Computed values

rutile-type OsO₂ by revPBE => μ_spin(Os) 0.00 Bohr magnetons
pyrochlore KOs₂O₆ by optB86b-vdW => μ_spin(Os) 0.00 Bohr magnetons
C14 LaOs₂ by revPBE => μ_spin(Os) 0.00 Bohr magnetons
CsOs2O6 (Fd-3m) by BLYP => μ_spin(Os) 0.00 Bohr magnetons
hexagonal Laves phase YOs₂ by DFT (LDA) => μ_spin(Os) 0.00 Bohr magnetons
C14 ScOs₂ by DFT (r2SCAN) => μ_spin(Os) 0.00 Bohr magnetons
orthorhombic perovskite NaOsO₃ by LAK => μ_spin(Os) 1.27 Bohr magnetons [observed: ordered moment = 1 μB (perovskite, for Os)]
RbOs2O6 (Fd-3m) by DFT (r2SCAN) => μ_spin(Os) 0.66 Bohr magnetons
LiCa3OsO6 (R-3c) by MS2 => μ_spin(Os) 1.27 Bohr magnetons [observed: ordered moment = 2.2 μB (for Os, neutron powder diffraction)]